Simulation summary

compound	space group	case	method	remark	result	measured
orthorhombic CdZnSSe	Pmm2, #25	+1.2% [010] uniaxial strain	r²SCAN	-	m<sub>h</sub>* (harmonic average over directions) 0.323 m₀	-
monoclinic SnGe<sub>4</sub>SeTe<sub>4</sub>	Cm, #8	(100) in-plane biaxial strain of -3%	r2SCAN+rVV10	-	effective mass of electrons 0.19 m₀	-
monoclinic CuZnO<sub>2</sub>	C2/m, #12	-	GGA-PBEsol	-	formation energy -0.87 eV atom⁻¹	-
hexagonal BP	P-6m2, #187	(0001) in-plane biaxial strain of -2%	rev-vdW-DF2	doubtful: the k-points may have missed a band edge, or a crossing of bands	m<sub>h</sub>* (harmonic average over directions) 0.203 m₀	-
cubic BaSrSnZrO<sub>6</sub>	F-43m, #216	-	GGA-PBEsol	-	average volume per atom 14.1 Å3/atom	-
Hf2SrBaO6	No. 123	-0.8% biaxial strain in the (001) plane	PET-MAD-S 1.6 (machine-learned potential)	-	total energy per atom referenced to zero strain 2.290 meV atom⁻¹; half-trace of the in-plane stress tensor (compression negative) -3.279 GPa	-
monoclinic ZnV<sub>2</sub>O<sub>6</sub>	C2, #5	(001) in-plane biaxial strain of +2.4%, no out-of-plane cell relaxation	GGA-PBE	doubtful: this method may have relaxed the cell to another structure than the given one	effective mass of electrons 5.17 m₀	-
trigonal HgMg<sub>2</sub>SeTe<sub>2</sub>	P3m1, #156	(0001) in-plane biaxial strain of +1.2%	PBE+D3(BJ)	-	lowest zone-center optical phonon frequency (negative if imaginary) 22.82 cm⁻¹	-
CsCl-type MnAu	-	(111) in-plane biaxial strain of +3%, no out-of-plane cell relaxation	GGA-PBEsol	-	density of states within about 0.4 eV of the Fermi energy 0.581 states/eV per atom; maximum site-projected spin moment 3.922 Bohr magnetons	unstrained MnAu (body-centred tetragonal, c/a < 1, P4/mmm): ordered moment 4.2 μB (for Mn)
tetragonal Sr<sub>8</sub>VPt<sub>3</sub>O<sub>16</sub>	I-4, #82	-	PBE+U	-	magnetic moment 0.04 Bohr magnetons per atom	-
SrLaAlO4	I4mm	-	r²SCAN	-	average volume per atom 12.7 Å3/atom	-
orthorhombic LiGaAsCl	I2<sub>1</sub>2<sub>1</sub>2<sub>1</sub>, #24	(010) in-plane biaxial strain of +1%	GGA-PBE	-	average volume per atom 23.9 Å3/atom	-
orthorhombic Na<sub>6</sub>VO<sub>5</sub>	Cmcm, #63	-	PBE+U	-	maximum site-projected spin moment 1.020 Bohr magnetons	-
MoCo3GeSi3	R3	at 4 GPa	GGA-PBEsol	-	ΔV/V -1.889 %	-
tetragonal FeS	P4/nmm, #129	-	PBE+D3(BJ)	-	lattice parameter along the a axis 3.578 Å; c-axis length 4.866 Å; ρ<sub>calc</sub> 4.686 g cm⁻³; mean nearest-neighbor separation 2.168 Å; shortest S–neighbor distance in the first coordination shell 2.168 Å; distance from sulfur to the furthest atom in its first coordination sphere 2.168 Å	a = 3.674, c = 5.033 Å (tetragonal mackinawite, powder), density 4.3 g/cm³ (mackinawite, natural mineral, minor Ni, calculated from X-ray cell)
Ga2PAs	Cm	-3% biaxial strain in the (100) plane, other dimensions held	r²SCAN	-	mean nearest-neighbor separation 2.336 Å; shortest P–neighbor distance in the first coordination shell 2.316 Å; distance from phosphorus to the furthest atom in its first coordination sphere 2.334 Å	-
rhombohedral Ba<sub>2</sub>OTe	R-3m, #166	(11-20) in-plane biaxial strain of +0.75%	GGA-PBEsol	-	calculated E<sub>g</sub> 0.82 eV	Ba2OTe (P4/nmm): optical gap 2.93 eV (for light polarised perpendicular to c, at an unstated temperature, by optical absorption, on a thin flake of a single crystal)
spinel MgGa<sub>2</sub>O<sub>4</sub>	-	(001) in-plane biaxial strain of -2%	GGA-PBEsol	-	effective mass of electrons 0.29 m₀	-
Ga6AlN3As4	R3m	+2% biaxial strain in the (0001) plane	SevenNet-l3i5+D3(BJ) (machine-learned potential)	-	average volume per atom 18.0 Å3/atom	-
rhombohedral PbAl<sub>2</sub>ZrO<sub>6</sub>	R32, #155	-	SevenNet-l3i5 (machine-learned potential)	-	lowest zone-center optical phonon frequency (negative if imaginary) -227.9 cm⁻¹	-
CdInAlTe4	-	sheet	TPSS	-	ionization energy 4.56 eV	-
Fe2CoNi5	Pmmm	-2.4% biaxial strain in the (100) plane, other dimensions held	GGA-PBE	-	density of states within about 0.2 eV of the Fermi energy 0.634 states/eV per atom; degree of spin polarisation around E<sub>F</sub> -53.32 %; maximum site-projected spin moment 2.725 Bohr magnetons	-
monoclinic HfVSe<sub>4</sub>	P2/m, #10	-	GGA-PBE	-	calculated E<sub>g</sub> 0.00 eV	-
Ag6GaSb	Pmm2	-	SevenNet-l3i5 (machine-learned potential)	-	G<sub>H</sub> 9.86 GPa; Hill Young's modulus E<sub>H</sub> 28.41 GPa; ν (Hill average) 0.441; longitudinal wave velocity of the polycrystalline aggregate 3.182 km s⁻¹; v<sub>t</sub> (polycrystal) 1.034 km s⁻¹; Θ<sub>D</sub> (elastic) 131.6 K	-
CoPd2Au2Cu	Pm	+2% biaxial strain in the (001) plane, other dimensions held	PET-OMat-S (machine-learned potential)	-	total energy per atom referenced to zero strain 11.36 meV atom⁻¹; half-trace of the in-plane stress tensor (compression negative) 5.659 GPa	-
orthorhombic BiPb<sub>2</sub>NbO<sub>6</sub>	Pmm2, #25	-	MACE-MPA-0 (machine-learned potential)	-	lowest zone-center optical phonon frequency (negative if imaginary) -118.4 cm⁻¹	-
orthorhombic TiTaO<sub>4</sub>	Cmmm, #65	-	GGA-PBE	-	average volume per atom 11.5 Å3/atom	-
tetragonal Al<sub>2</sub>SbAs	P-4m2, #115	-	DFT-LDA	-	formation energy -0.28 eV atom⁻¹	-
orthorhombic LiBiI<sub>4</sub>	Imma, #74	(001) in-plane biaxial strain of -1%	GGA-PBE	-	average volume per atom 40.4 Å3/atom	-
cubic TaSi	Fm-3m, #225	-	r²SCAN	-	bulk modulus K 169 GPa	-
tetragonal Mn<sub>2</sub>CoPtNi<sub>12</sub>	I4/mmm, #139	-	PET-OMat-S (machine-learned potential)	without LO-TO splitting	maximum zone-center phonon frequency (no LO-TO splitting) 282 cm⁻¹	-
tetragonal Sc<sub>2</sub>InAlN<sub>4</sub>	I-4m2, #119	(100) in-plane biaxial strain of +1.6%	PET-MAD-S 1.6 (machine-learned potential)	-	average volume per atom 11.2 Å3/atom	-